| Formula | Space group | Case | measured | Method | Remark | Result |
|---|---|---|---|---|---|---|
| ZrNi3 | Pm-3m | - | ZrNi3 (P63/mmc): density 8.3 g/cm³ | PBE | - | D_calc 8.40 g/cc; energy above the lowest-energy combination of other phases 43 meV/atom; energy of cohesion 5.55 eV per atom; DOS at the Fermi level 0.42 per eV per atom |
| AgTaF6 | R-3 | - | - | r2SCAN+U | - | D_calc 5.17 g/cc |
| RbGdO2 | R-3m | - | - | PBE | - | maximum atomic magnetic moment μ_max 6.80 μB; volume magnetization μ_0M 0.00 T; energy of the lowest non-ferromagnetic order relative to the ferromagnetic state -7 meV per magnetic atom |
| Nb2VO4 | P-3m1 | - | - | r2SCAN | - | D_calc 6.26 g/cc; energy above the lowest-energy combination of other phases 232 meV/atom; energy of cohesion 6.40 eV per atom |
| Cu2TiBr6 | C2/m | - | - | r2SCAN | - | ΔE_f -0.90 eV per atom |
| BaCo2Al6Si3 | P6/mmm | - | - | r2SCAN | - | V/N 16.6 Å³ per atom |
| Zn2Ni3GaO8 | C2/m | - | - | r2SCAN | - | ΔE_f -1.45 eV per atom |
| tetragonal Heusler Rh2MnSb | - | - | - | r2SCAN+rVV10 | - | ΔE_f -0.51 eV per atom |
| Ta3TeSe5 | Cm | - | - | optB86b-vdW | - | computed electronic band gap 0.00 eV |
| Cr2Si2O7 | P-31m | - | - | r2SCAN+U | - | V/N 11.9 Å³ per atom |
| Sr2LaTaO6 | P2_1/c | - | - | r2SCAN+rVV10 | - | ΔE_f -3.43 eV per atom |
| Cr2O3(AsO4) | P1 | element: Li | - | r2SCAN+U | - | V_avg for Li intercalation 4.14 V; gravimetric capacity when filled with Li 90 mAh/g |
| CsYZnSe3 | Cmcm | - | band gap 2.29 eV ((001) face, optical) | G0W0 from r2SCAN | - | lowest direct r2SCAN+G0W0 bandgap 3.81 eV; G₀W₀/r²SCAN gap difference E_g(direct) − E_g(fundamental) 0.02 eV |
| BaCdO2 | P6_3/mmc | - | - | r2SCAN | - | magnetic moment per atom 0.00 μB per atom |
| C2NS2Cl3 | P21 | - | - | r2SCAN+D4 | - | ΔE_f 0.01 eV per atom |
| Nd2O2Te | I4/mmm | - | - | PBE | 4f moments left out | magnetic moment per atom 0.00 μB per atom |
| AgAuGa2O4 | R-3m | - | - | HSE06 | - | magnetic moment per atom 0.00 μB per atom |
| FeClF | P2_1 | - | - | r2SCAN+U | - | D_calc 3.75 g/cc |
| Cs2SrPbSn3 | P2_1/m | temperature: 300, doping: 20 | - | r2SCAN | - | complexity factor (n-type, 10²⁰ carriers/cm³, 300 K) 4.0; best-to-worst-axis S²σ ratio at 300 K, at the electron concentration that maximises the best-axis S²σ 6.2; Fermi surface complexity factor at 300 K for a hole concentration of 10²⁰ cm⁻³ 3.2; p-type power factor anisotropy at 300 K (best-axis peak over worst-axis value at the same doping) 190.4 |
| PbSb2O6-type SrSb2O6 | - | - | - | evGW0 from PBE | - | evGW0 direct band gap 6.01 eV |
| KCoF3 | Pm-3m | - | - | r2SCAN+U | - | maximum altermagnetic spin splitting 0.06 eV; average altermagnetic spin splitting 0.010 eV; E(lowest non-altermagnetic order) − E(lowest altermagnetic order) 13.5 meV per magnetic atom |
| VCr4GaSi2 | I4/mcm | - | - | r2SCAN | - | magnetic moment per atom 0.00 μB per atom |
| ullmannite-type BiIrS | - | - | - | HSE06 | - | computed electronic band gap 1.32 eV |
| CsV2F6 | Fd-3m | - | - | PBE | - | magnetic moment per atom 0.56 μB per atom |
| K2ZnMn2O7 | P-42_1m | j: 0.38, double counting: following, kelvin: 600 | - | PBEsol+DMFT at 600 K with J = 0.38 eV | - | proportion of states on the magnetic ions at the poorer edge of the DMFT band gap, defined as 0 if the gap is absent or set by a broad band 60 % |
| La3MnP3Se | R3m | - | - | r2SCAN | - | maximum atomic magnetic moment μ_max 4.18 μB; volume magnetization μ_0M 0.00 T; energy of the lowest non-ferromagnetic order relative to the ferromagnetic state -65 meV per magnetic atom |
| GdRhBi | F-43m | - | - | r2SCAN | - | magnetic moment per atom 2.53 μB per atom |
| NaMnVF6 | P4_2nm | - | - | a test of r2SCAN+U's magnetic order (no splitting calculated) | - | mean altermagnetic spin-splitting energy calculated with the HSE06 hybrid functional 0.000 eV |
| ICl7 | P1 | - | - | rVV10 | - | magnetic moment per atom 0.00 μB per atom |
| LiW2BO8 | Pnn2 | - | - | r2SCAN | - | D_calc 5.94 g/cc; energy above the lowest-energy combination of other phases 34 meV/atom; energy of cohesion 6.24 eV per atom |
| KCoBr3 | R-3c | - | - | r2SCAN+rVV10 fit to orders, mean field | - | mean-field Néel temperature T_N from energy mapping 442 K |
| Mn4O5 | I4/m | - | - | r2SCAN | - | V/N 12.0 Å³ per atom |